Simulation summary

C4H14Cl2CoN2O6 (P21/c) / GGA-PBEsol / lattice parameter a: 9.514 Å / lattice parameter b: 6.743 Å / lattice parameter c: 10.62 Å / ρ: 1.822 g/cm3 / average distance from each atom to its closest neighbor: 1.174 Å / angle β between the conventional lattice vectors a and c: 122.3 degrees [measured: a = 9.533 Å (120 K, X-ray diffraction, on the paper's own axes)]